When HfGeZrTiO8 (I-4) (+0.8% biaxial strain in the (001) plane) is calculated with r²SCAN, the mean electron effective mass is 2.58 m_e.

When TaV₇N₈ (Fmm2) is calculated with GGA-PBEsol, the formation energy is -1.38 eV/atom.

We ran PET-OMat-S (machine-learned potential) on PdMnSi (P-62m) and found that its elastic constant C44 is 76.56 GPa, its Poisson's ratio (Hill average) is 0.344, its longitudinal speed of sound in a polycrystal is 5.169 km/s, its transverse speed of sound in a polycrystal is 2.519 km/s and its elastic Debye temperature is 353.3 K.

We ran r2SCAN+D3(BJ) on ordered W₀.₂₅Mo₀.₇₅S₂ (Pmm2) (+2% biaxial strain parallel to (010), zero out-of-plane strain) and found that its mean distance to the nearest neighbour is 2.415 Å, its shortest distance from W to its first shell of neighbours is 2.409 Å and its longest distance from W to its first shell of neighbours is 2.418 Å.

When MoCoP₂ (P-3m1) is calculated with MACE-MPA-0 (machine-learned potential), the elastic constant C44 is 155.2 GPa, the Poisson's ratio (Hill average) is 0.307, the longitudinal speed of sound in a polycrystal is 7.226 km/s, the transverse speed of sound in a polycrystal is 3.811 km/s and the elastic Debye temperature is 540.6 K.

We ran Tersoff (force field) on ordered Ge₀.₂₅Si₀.₇₅ (P-4m2) ((100) in-plane biaxial strain of +1.5%) and found that its lowest optical phonon at the zone centre (negative if imaginary) is 208.8 cm⁻¹.

We ran r²SCAN on L21 Ru₂FeSn and found that its density of states within about 0.2 eV of the Fermi level is 0.507 states/eV per atom, its mean Fermi velocity is 4.351 10⁵ m/s, its spin polarisation near the Fermi level is 22.78 % and its largest spin moment on one atom is 3.269 μB. In experiments on Ru2FeSn (Fm-3m), the ordered moment is 3.16 μB (for Fe, 15 K, neutron powder diffraction).

We ran GGA-PBE on AgCuNiSn (Pmm2) (-3% uniaxial strain along [001]) and found that its longest distance from Cu to its first shell of neighbours is 2.950 Å and its mean transverse strain is 1.081 %.

When CuS (P4₂/mmc) ((001) in-plane biaxial strain of +1%) is calculated with revPBE, the volume is 19.4 Å³/atom. When unstrained CuS (P63/mmc) is measured, the volume is 17.04 Å³/atom (diffraction).

When HgTe (F-43m) is calculated with r2SCAN+SOC, the volume is 35.4 Å³/atom. Experimentally, it has a volume of 34.01 Å³/atom (diffraction).

When Pt₇NiGeSi₇ (Pm) is calculated with GGA-PBE, the shortest distance from Si to its first shell of neighbours is 2.367 Å and the longest distance from Si to its first shell of neighbours is 2.940 Å.

We ran r2SCAN+rVV10 on Mg4Sb2Se (P4/mmm) and found that its density of states within about 0.2 eV of the Fermi level is 0.358 states/eV per atom.

We ran LDA (VWN) on TiSSe (R3m) (on the lattice of MoSSe) and found that its density of states within about 0.2 eV of the Fermi level is 0.454 states/eV per atom and its mean Fermi velocity is 2.176 10⁵ m/s.

We ran PET-OMAD-S (machine-learned potential) on β-AuCd and found that its volume is 18.2 Å³/atom. In experiments on AuCd (Pm-3m), the volume is 18.30 Å³/atom (diffraction).

We ran LDA on zinc-blende GaSb (F-43m) and found that its shear modulus (Hill average) is 34.54 GPa, its Young's modulus (Hill average) is 85.89 GPa, its elastic constant C11 is 88.48 GPa, its elastic constant C12 is 39.44 GPa, its elastic constant C44 is 43.45 GPa and its Poisson's ratio (Hill average) is 0.243. Experimentally, it has a shear modulus of 35.4 GPa (zincblende, isotropic polycrystal average), a Young's modulus of 85 GPa (polycrystal, 298 K), a C11 of 88.34 GPa (cubic), a C12 of 40.3 GPa (at 298 K, from ultrasonic wave velocities), a C44 of 43.3 GPa (cubic, 298 K) and a Poisson's ratio of 0.31 (zincblende).

When HfTiS4 (P-3m1) (+1.2% uniaxial strain along [0001]) is calculated with optB88-vdW (remark: without LO-TO splitting), the highest zone-center phonon frequency is 351 cm-1.

When ordered Zr₀.₅Ti₀.₅SiO₄ (Pm) is calculated with B3LYP, the calculated band gap is 6.29 eV.

We ran GGA-PBE on TiTaCo₂ (P4/mmm) and found that its lowest optical phonon at the zone centre (negative if imaginary) is 114.3 cm⁻¹.

When 15R-ZnS is calculated with mBJ, the calculated band gap is 3.77 eV. In the lab, ZnS (zinc-blende, F-43m) shows a band gap of 3.67 eV (298 K, direct, optical absorption).

We ran rev-vdW-DF2 on CdSiAsCl (P3m1) and found that its lattice constant a is 4.162 Å, its lattice constant c is 13.65 Å, its density is 4.067 g/cm³, its mean distance to the nearest neighbour is 2.534 Å, its shortest distance from Cl to its first shell of neighbours is 2.411 Å and its longest distance from Cl to its first shell of neighbours is 2.787 Å.

We ran WC on a 2D slab of Mo₂ReS₅Se (uniaxial ε = +1% along the shortest lattice translation) (remark: doubtful) and found that its work function is 4.41 eV.

When MnFe (P4/mmm) (+2.4% axial strain along [001] at fixed cross-section) is calculated with MACE-MPA-0 (machine-learned potential) (remark: without LO-TO splitting), the highest zone-center phonon frequency is 121 cm-1.

We ran LDA on Ti₃IrSi₄ (Pm) (-0.75% uniaxial strain parallel to [100]) and found that its density of states within about 0.2 eV of the Fermi level is 0.568 states/eV per atom, its energy relative to the unstrained cell is 0.647 meV/atom and its uniaxial stress, positive in tension is -1.794 GPa.

We ran GGA-PBE on a sheet of WTe2 (+3% uniaxial strain in its plane, at right angles to a shortest lattice vector, other dimensions held) and found that its work function is 4.32 eV.